* Si in Ia3̄: B3LYP computed bandgap energy 0.0 eV; vs observed: band gap = 0.03 eV (far-infrared transmission)
* Pt₂Cu₃Al₃ in P6̄m2: DFT-LDA E_f -0.5 eV atom⁻¹
* RuNi₂Ge₆ in P3̄m1: DFT-LDA computed bandgap energy 0.0 eV
* CdZnO2 in P3m1, +2.25% biaxial strain in the (0001) plane: GW (G0W0@PBE) computed minimum direct band gap 0.538 eV